Compound  Symmetry  Theory  Volume per atom [Å3/atom]  experimental value
CaAg2  Imma, #74  r2SCAN  23  volume = 23.05 Å³/atom (diffraction)